First-principles data

Compound & Symmetry & Case & Functional & Remark & Result & lab value \\
\hline
In$_{4}$GaAl$_{2}$P$_{7}$ & R3m & - & DFT (PBEsol) & - & mean atomic volume 23.1 Å3/atom & - \\
Ni$_{2}$GeSi & P2$_{1}$/m & - & optB88-vdW & doubtful: it includes the strain energy of another functional's geometry & enthalpy of formation -0.35 eV atom⁻¹ & - \\
SnSi$_{5}$C$_{6}$ & R3 & [1$\bar{1}$00] axis strained uniaxially by -2.25% & PBEsol0 & - & computed energy gap 3.67 eV & - \\
NbCo$_{2}$ & P6$_{3}$/mmc & - & DFT (r2SCAN) & - & magnetization M 1.04 μ_B/atom & - \\
Ca$_{2}$AuInO$_{4}$ & P4/mmm & with the lattice vectors of Ca$_{2}$AuGaO$_{4}$ & DFT (PBE) & - & average nearest-neighbor distance 2.202 Å; average of the 4 shortest interatomic distances from the In site 2.075 Å & - \\
wurtzite GaN & P63mc & -0.75% biaxial strain in the (0001) plane & DFT (PBEsol) & without LO-TO splitting & highest optical phonon frequency at Γ 684 cm^-1 & unstrained GaN (P63mc): highest zone-centre phonon 692 cm⁻¹ (300 K, inelastic x-ray scattering) \\
MgZn3O4 & P3m1 & - & DFT (r2SCAN) & - & computed minimum direct band gap 1.669 eV & MgZn3O4 (alloy, P63mc): band gap 3.83 eV (film, optical absorption) \\
Pd$_{5}$SiSn & R3m & - & DFT (PBEsol) & - & computed energy gap 0.00 eV & - \\